Computed values

Q: What does DFT (LDA) give for Sc2InN3 (space group P-3m1) (remark: without LO-TO splitting)?
A: The highest Γ-point phonon frequency is 630 cm-1.

Task: estimate the HSE06@PBE result for SrHgPBr (space group Pmm2) (+2% uniaxial strain along [010], other dimensions held).
Answer: computed bandgap 0.94 eV

Q: What does r2SCAN+rVV10 give for monoclinic ordered Hf0.5Ti0.5NbC2 (space group C2/m) (-1.5% (100) biaxial strain)?
A: The DOS within ~0.2 eV of EF is 0.309 states/eV per atom.

Q: What does HSE06@PBE give for a sheet of In2PBr (biaxially strained in plane by +1.2%) (remark: doubtful: the k-points may have missed a band edge, or a crossing of bands)?
A: The valence band maximum below the vacuum level is 5.84 eV.

Q: What does PBE+D3(BJ) give for rhombohedral Bi4Te2Se (space group R-3m) (+1.6% uniaxial strain parallel to [1-100])?
A: The average Poisson strain is -0.557 %.

Q: What does DFT-PBE give for monoclinic YInGa4N6 (space group Cm) (+3.6% (010) biaxial strain)?
A: The volume per atom is 13.9 Å^3/atom.

Task: estimate the DFT-PBEsol result for monoclinic ordered In0.75Ga0.25N (space group C2/m) (+1.6% (001) biaxial strain).
Answer: elastic strain energy 6.029 meV/atom and avg. in-plane stress (+ = tension) 5.125 GPa

Task: estimate the DFT (LDA) result for monoclinic VNbAl6 (space group C2/m) (8 GPa) (remark: doubtful).
Answer: DOS within ~0.2 eV of EF 0.159 states/eV per atom

Q: What does DFT-PBEsol give for monoclinic ordered Mg0.5Zn0.5O (space group C2/m) (+3% uniaxial strain parallel to [010])?
A: The elastic strain energy is 6.187 meV/atom and the uniaxial stress (+ tensile, − compressive) is 6.774 GPa.

Q: What does rev-vdW-DF2 give for 2H-WSSe (+2% (0001) biaxial strain, out-of-plane dimension fixed)?
A: The computed bandgap is 0.88 eV.
Measurements on WSSe (P3m1) find an optical gap of 1.84 eV (film, 1 layer, photoluminescence band centre).

Q: What does DFT-PBE give for α-TeVO4 (space group P21/c) (+1.5% uniaxial strain along [100])?
A: The volume per atom is 13.2 Å^3/atom.
When unstrained TeVO4 (P21/c) is measured, the volume is 13.41 Å³/atom (diffraction).

Task: estimate the SevenNet-0 (machine-learned potential) result for cubic SrF2.
Answer: volume per atom 16.8 Å^3/atom
In the lab, it shows a volume of 15.54 Å³/atom (diffraction).

Task: estimate the Stillinger-Weber (force field) result for trigonal ordered ZnSe0.5Te0.5 (space group P3m1).
Answer: arithmetic mean of the Voigt and Reuss shear moduli 32.71 GPa, Young's modulus (Voigt–Reuss–Hill average) 86.12 GPa, C11 132.3 GPa, C12 63.26 GPa, C13 49.14 GPa and C33 118.7 GPa

Q: What does DFT-r2SCAN give for spinel Sn3N4 (space group Fd-3m)?
A: The volume per atom is 13.2 Å^3/atom.

Task: estimate the PET-OMAD-S (machine-learned potential) result for tetragonal ordered HgS0.2Se0.8 (space group I-4m2).
Answer: arithmetic mean of the Voigt and Reuss shear moduli 13.55 GPa, Young's modulus (Voigt–Reuss–Hill average) 37.35 GPa, C11 75.66 GPa, C12 31.72 GPa, C13 46.58 GPa and C33 59.73 GPa

Q: What does MACE-MPA-0 (machine-learned potential) give for trigonal Pd3AgCuIn (space group P3m1)?
A: The formation energy per atom is -0.28 eV/atom.